Calculated properties

crystal & space group & method & result & observed \\
\hline
Ag$_{2}$BrI & P4/mmm & DFT-LDA & VRH shear modulus G 15.01 GPa; Young's modulus (Voigt–Reuss–Hill average) 41.54 GPa; elastic modulus C$_{11}$ 77.63 GPa; elastic modulus C$_{12}$ 55.80 GPa; elastic modulus C$_{13}$ 41.75 GPa; elastic modulus C$_{33}$ 100.7 GPa & - \\
IrGe & Pnma & MACE-MPA-0 (machine-learned potential) & VRH shear modulus G 66.38 GPa; Young's modulus (Voigt–Reuss–Hill average) 175.9 GPa; Voigt-Reuss-Hill Poisson ratio ν$_{VRH}$ 0.325; v$_{L}$ (polycrystal) 4.307 km/s; transverse wave speed c$_{T}$ in a polycrystalline solid 2.193 km/s; elastic-constant Debye temperature T$_{D}$ 290.8 K & Debye temperature 160 K (polycrystal, calorimetric, T^3 term of normal-state low-temperature heat capacity) \\
HfZr2GeO8 & Cmmm & DFT (PBEsol) & VRH shear modulus G 103.7 GPa; Young's modulus (Voigt–Reuss–Hill average) 268.4 GPa; Voigt-Reuss-Hill Poisson ratio ν$_{VRH}$ 0.294; v$_{L}$ (polycrystal) 7.346 km/s; transverse wave speed c$_{T}$ in a polycrystalline solid 3.970 km/s & - \\
Sc$_{3}$As$_{2}$Se & P$\bar{3}$m1 & PET-MAD-S 1.6 (machine-learned potential) & VRH shear modulus G 53.63 GPa; Young's modulus (Voigt–Reuss–Hill average) 132.0 GPa; elastic modulus C$_{11}$ 151.7 GPa; elastic modulus C$_{12}$ 41.84 GPa; elastic modulus C$_{13}$ 53.34 GPa; elastic modulus C$_{33}$ 135.1 GPa & - \\